Simulation summary

With PET-OMAD-S (machine-learned potential), we obtain for CsRbLi2Br4 (space group No. 44) ([100], [010] shear strain component = +1.2%) a strain energy of 0.069 meV/atom and a shearing stress (τ) of 0.063 GPa.
Calculations on Ba2Cu4Sn3Bi (space group P-4m2) (+2% biaxial strain in the (100) plane) with HSE06 (remark: doubtful) yield a N(E) within ~0.2 eV of E_F of 0.454 states/eV per atom.
Calculations on Zr5NbC5 (space group No. 12) with GGA-PBEsol yield a formation energy per atom of -0.83 eV atom⁻¹.
In the lab, C14H24Si2 (C2/m) shows a volume of 10.27 Å³/atom (173 K, diffraction). Calculations on C14H24Si2 (space group No. 12) with r²SCAN+D3(BJ)-ATM+SOC yield an atomic volume of 9.6 Å3/atom.